Calculated properties

Formula; Space group; Case; Functional; Remark; Result; experiment
HfSiC2; #186; -; SevenNet-l3i5 (machine-learned potential); -; average volume per atom 13.5 Å^3/atom; -
TiCrN2; Fd-3m; -; PET-OMat-S (machine-learned potential); -; enthalpy of formation -1.10 eV/atom; -
NiHf2; Fm-3m; -; DFT (PBEsol); without LO-TO splitting; maximum zone-center phonon frequency (no LO-TO splitting) 184 cm⁻¹; -
ordered PbHf0.5Zr0.5O3; #99; -1.6% (110) biaxial strain; r2SCAN meta-GGA; -; average volume per atom 14.1 Å^3/atom; -
NiLaSi; #109; (001) biaxial strain, ε∥ = -3%, ε⊥ = 0; DFT (PBE); -; average DOS within approximately ±0.2 eV of the Fermi level 0.709 states/eV per atom; -
Na4BN2Cl; #123; -; PET-MAD-S 1.6 (machine-learned potential); -; lowest ω_opt(Γ) (< 0 if imaginary) 94.25 cm⁻¹; -
NiCo7P4; #6; -; DFT (PBE); -; net magnetic moment μ 0.00 μ_B/atom; -
Fe2Cr2C; #123; -; MACE-MPA-0 (machine-learned potential); without LO-TO splitting; maximum zone-center phonon frequency (no LO-TO splitting) 663 cm⁻¹; -
beta-Ga2O3; #12; +2% (100) biaxial strain; DFT (PBEsol); -; "longest Ga bond length in the first coordination shell 2.116 Å; perpendicular strain ε⊥ along the (100) normal -2.454 %"; -
hexagonal La2O3; P-3m1; -1.5% biaxial strain in the (0001) plane; revPBE; without LO-TO splitting; maximum zone-center phonon frequency (no LO-TO splitting) 420 cm⁻¹; unstrained La2O3 (P-3m1): highest zone-centre phonon = 408 cm⁻¹ (single crystal, Raman spectroscopy)
AgTaO3; P4/mbm; -; DFT (PBE); -; highest Γ-point phonon frequency of the simulation cell 846.3 cm⁻¹; -
beta-BiI; C2/m; +3.6% biaxial strain in the (100) plane; PET-MAD-S 1.6+D3(BJ) (machine-learned potential); -; average volume per atom 42.3 Å^3/atom; unstrained BiI (C2/m): volume = 39.78 Å³/atom (diffraction)
WC-type WN; -; -; LDA+SOC; -; "average DOS within approximately ±0.2 eV of the Fermi level 0.544 states/eV per atom; average band velocity magnitude at EF 6.464 10⁵ m/s"; -
AsAlN2; P3m1; -; PET-OMat-S+D3(BJ) (machine-learned potential); without LO-TO splitting; maximum zone-center phonon frequency (no LO-TO splitting) 839 cm⁻¹; -
AlScO3; #155; uniaxial strain ∥ [0001]: +1.5%; DFT (PBEsol); -; average strain perpendicular to the loading direction -0.350 %; -
V7Ta3Ge6; #189; -; optB86b-vdW; -; average DOS within approximately ±0.4 eV of the Fermi level 0.722 states/eV per atom; -
Ag2In2SeTe3; C2; +2.4% biaxial strain in the (001) plane; DFT (PBEsol); -; average volume per atom 31.8 Å^3/atom; -
ZnMgSiO4; #24; uniaxial strain ∥ [010]: +1.5%; HSE06@PBE; -; computed band gap Eg 5.31 eV; -
NiTi3Si4; #6; -; DFT (PBE); doubtful: it includes the strain energy of another functional's geometry; enthalpy of formation -0.53 eV/atom; -
MoV2TiN4; #156; P3m1 chemical order, 4% hetero-pairs; DFT (PBEsol); -; "D_calc 6.952 g/cm³; avg. NN distance rNN 2.079 Å; unit cell dimension a 2.781 Å; unit-cell parameter c 21.52 Å"; -
SnCO4; #3; -; SevenNet-0 (machine-learned potential); -; "isotropic shear modulus μ (Hill approximation) 25.76 GPa; Young's modulus E in the Hill approximation 68.87 GPa; Poisson's ratio (Voigt–Reuss–Hill average) 0.337; longitudinal wave velocity of the polycrystalline aggregate 4.680 km s⁻¹; polycrystalline shear wave velocity 2.321 km s⁻¹; elastic Debye temperature θD 345.9 K"; -
NaMn2PbF9; C2/c; -; r2SCAN meta-GGA; -; maximum local spin moment 3.820 μ_B; -
Ni2CoSi; #225; -; DFT-LDA; -; "average DOS within approximately ±0.2 eV of the Fermi level 1.261 states/eV per atom; average band velocity magnitude at EF 2.139 10⁵ m/s; spin polarisation in the vicinity of the Fermi level -52.26 %; maximum local spin moment 0.947 μ_B"; -
GaAlSb2; Pm; +0.8% uniaxial strain along [010]; DFT (PBEsol); -; CBM effective mass 0.03 m_0; -